ordered GaSe0.5S0.5 (R3m), sheared by +3.38% between the [1-100] and [0001] axes by GW (G₀W₀@PBE) → calculated band gap 2.10 eV
InGaAl4As6 (C222), -1.2% biaxial strain in the (001) plane by HSE06@PBE → calculated band gap 1.96 eV
BN, 2D sheet by hybrid DFT (HSE06) → calculated band gap 5.61 eV
MgCd2HgSe4 (Cm) by HSE06@PBE → calculated band gap 1.44 eV
GaB5N3P3 (P-6m2), at 1.5 gigapascals by rev-vdW-DF2 → calculated band gap 0.57 eV
TaNbN2 (P3m1) by DFT-PBEsol → calculated band gap 0.00 eV
NaSbF6 (Fm-3m) by DFT-PBEsol → calculated band gap 4.97 eV
GeSSe (P3m1), +1% [1-100] uniaxial strain, lateral dimensions fixed by r2SCAN+rVV10 → calculated band gap 0.31 eV
ordered In0.5Ga0.25Al0.25N (P3m1), P3m1 ordering, 20% unlike pairs by HSE06@PBE → calculated band gap 1.47 eV
SnCuO2, sheet, +3% uniaxial strain in its plane, at right angles to a shortest lattice vector by DFT-PBE → calculated band gap 0.00 eV
HfZrN (Pm), (001) plane strained biaxially by +0.75% by DFT-PBEsol → calculated band gap 0.00 eV
Cs2LiInCl6 (Fm-3m) by AM05 → calculated band gap 2.88 eV
rutile GeO2 (P4_2/mnm), (001) plane strained biaxially by +1% by DFT-PBEsol → calculated band gap 1.09 eV; vs experiment: unstrained GeO2 (rutile, P42/mnm): band gap 4.68 eV
WSSe (P-6m2) by DFT (r2SCAN) → calculated band gap 0.68 eV; vs experiment: WSSe (P3m1): optical gap 1.9 eV (film, 1 layer, 0 K, photoluminescence)
ordered Sn0.125Ge0.875Se (Cm), biaxially strained by +2.4% in the (001) plane, cell otherwise fixed by optB86b-vdW (remark: doubtful: the k-points may have missed a band edge, or a crossing of bands) → calculated band gap 1.06 eV
Ag2CuSn (Pmm2), +1% uniaxial strain along [001] by DFT-PBEsol → calculated band gap 0.00 eV
SrPbTi2O6 (Pmm2) by DFT-PBE → calculated band gap 1.98 eV; vs experiment: Pb0.5Sr0.5TiO3 (alloy): optical gap 3.55 eV (film)
ordered Cd0.5Mg0.5Te (P3m1) by rSCAN → calculated band gap 1.70 eV
Li2CO3 (C2/m) by hybrid DFT (HSE06) → calculated band gap 6.51 eV; vs experiment: Li2CO3 (C2/c): optical gap 7.5 eV (roughly, between 7.1 and 7.6 eV by the onset's assumed shape, at 295 K, by reflection electron energy loss spectroscopy)
Fe3SeO6 (R3) by DFT-PBEsol → calculated band gap 0.00 eV
Ni4TiSnO8 (F-43m) by RPBE (remark: not the ground state) → calculated band gap 0.52 eV
cubic elpasolite Cs2LiLaBr6 by DFT-PBEsol → calculated band gap 3.78 eV
VSnSe4 (P-3m1), +2% uniaxial strain along [11-20] by PBE+D3(BJ) → calculated band gap 0.00 eV
InGaSbAs (I212121) by AM05 → calculated band gap 0.00 eV
ordered Zn0.5Cd0.5Ga0.5Al1.5O4 (R3m) by PBE0+D3(BJ)-ATM → calculated band gap 5.38 eV
Ta2O5 (Cmmm) by DFT-PBE → calculated band gap 2.21 eV; vs experiment: Ta2O5 (phase not stated): band gap 4.2 eV (300 K)
GaAl5N6 (R32) by mBJ → calculated band gap 3.96 eV
NiAs-type NiSe, (11-20) plane strained biaxially by -1% by vdW-DF-cx → calculated band gap 0.00 eV
NaCrSe2 (R-3m) by DFT (LDA) → calculated band gap 0.57 eV
Na2ZnTe2 (P2_1/c) by WC → calculated band gap 1.62 eV
rock-salt RbCl (Fm-3m), +3% biaxial strain in the (001) plane, other dimensions held by GW (G₀W₀@PBE) → calculated band gap 7.58 eV; vs experiment: unstrained RbCl (NaCl type, Fm-3m): band gap 8.2 eV
In5AlN6 (P3m1) by HSE06+D3(BJ)-ATM → calculated band gap 1.04 eV